First-principles data

cubic Ni (nickel) (Fm-3m) by PBE+rVV10L => elastic constant C12 166.1 GPa, elastic constant C44 136.4 GPa, largest spin moment on one atom 0.626 μB; vs experiment: C12 150 GPa (rounded values), C44 124.7 GPa (single crystal, 293 K, adiabatic), ordered moment 0.6 μB (for Ni, reduced to saturation at 0 K)